Calculated properties

BaBPF10 (No. 189), under biaxial strain of +1.5% in the (0001) plane
functional: PBE
electron effective mass: 0.71 m_e

cadmium monoantimonide (CdSb) (No. 61)
functional: LDA
volume: 28 Å³/atom
measured: volume = 28.46 Å³/atom (diffraction)

Mo2Ti2CN (Pm)
functional: MACE-MPA-0 (machine-learned potential)
lowest optical phonon at the zone centre (negative if imaginary): 96.89 cm⁻¹

HfGe5N8 (No. 82)
functional: PET-MAD-S 1.6 (machine-learned potential)
formation energy: -0.3 eV/atom

ordered Hf0.5Ti0.5NbO4 (No. 35)
functional: PBEsol
longest distance from Nb to its first shell of neighbours: 2.032 Å

intermetallic TaWMo (No. 42), under biaxial strain of -1.5% in the (001) plane
functional: EAM (force field)
volume: 16 Å³/atom

intermetallic TiNbAl2 (No. 38)
functional: PBEsol
density of states within about 0.4 eV of the Fermi level: 0.674 states/eV per atom

WMoS3Se (P3m1), -3% biaxial strain in the (0001) plane
functional: PBE+D3(BJ)
static dielectric constant: 13

Ag2AuAl (P3m1), at 2.5 GPa
functional: LDA (VWN)
density of states within about 0.2 eV of the Fermi level: 0.199 states/eV per atom
mean Fermi velocity: 10.65 10⁵ m/s

lanthanum bismuth oxide (LaBi3O8) (No. 8), under biaxial strain of +1.5% in the (100) plane
functional: PBEsol
energy relative to the unstrained cell: 3.833 meV/atom
mean in-plane stress, positive in tension: 2.905 GPa

ordered Ge0.5Sn2.5N4 (No. 6)
functional: r2SCAN
volume: 16 Å³/atom

NbWSe2Te2 (No. 156), under biaxial strain of -3% in the (0001) plane
functional: PBE+D3(BJ)
strain normal to the (0001) plane: 1.646 %

copper zinc oxide (CuZnO2) (No. 115)
functional: SevenNet-l3i5 (machine-learned potential)
lowest optical phonon at the zone centre (negative if imaginary): 41.03 cm⁻¹

intermetallic TiTa2 (No. 164)
functional: PET-OMat-S (machine-learned potential)
remark: without LO-TO splitting
highest zone-center phonon: 139 cm-1

ordered Hf0.25Ti0.75O2 (No. 12), under biaxial strain of +1.2% in the (001) plane
functional: PBE
lattice constant a: 9.499 Å
lattice constant b: 6.165 Å
lattice constant c: 4.644 Å
density: 5.496 g/cm³
mean distance to the nearest neighbour: 1.988 Å
shortest distance from Ti to its first shell of neighbours: 1.965 Å

ordered Ga0.5Al0.5As0.5Sb0.5 (No. 160), +4.5% [1-100]/[11-20] shear strain
functional: PBE+D3(BJ)
energy relative to the unstrained cell: 6.045 meV/atom
shear stress: 1.740 GPa

barium strontium titanium oxide (Ba2SrTi3O9) (No. 6)
functional: rigid-ion Morse (force field)
remark: doubtful
volume: 13 Å³/atom

wurtzite AlAs (P63mc), +1.5% biaxial strain in the (0001) plane
functional: PBE0@PBE
theoretical smallest direct gap: 2.822 eV
measured: unstrained AlAs (F-43m): smallest direct gap = 3.01 eV (300 K)

ordered Ga0.5Al0.5As (No. 8), +1.6% (100) biaxial strain, out-of-plane dimension fixed
functional: HSE06@PBE
theoretical band gap: 1.5 eV

barium titanium germanide (BaTiGe) (No. 129), under biaxial strain of +0.8% in the (001) plane
functional: r2SCAN
volume: 33 Å³/atom

Li2MgSn (P63/mmc)
functional: PBEsol
volume: 21 Å³/atom

Ni2PAs (P-6m2), +3% biaxial strain in the (0001) plane, other dimensions held
functional: LDA
lowest optical phonon at the zone centre (negative if imaginary): 80.26 cm⁻¹

ordered Hf0.25Zr0.5Ti0.25O2 (No. 82), ε_[001] = +1%, uniaxial
functional: PBEsol
theoretical smallest direct gap: 3.493 eV

Ta2ZrTiO8 (Pmm2)
functional: PBEsol
density: 8.407 g/cm³
mean distance to the nearest neighbour: 2.018 Å
lattice constant a: 3.501 Å
lattice constant b: 3.519 Å
lattice constant c: 10.08 Å
mean distance from the Ta site to its 4 nearest neighbours: 2.019 Å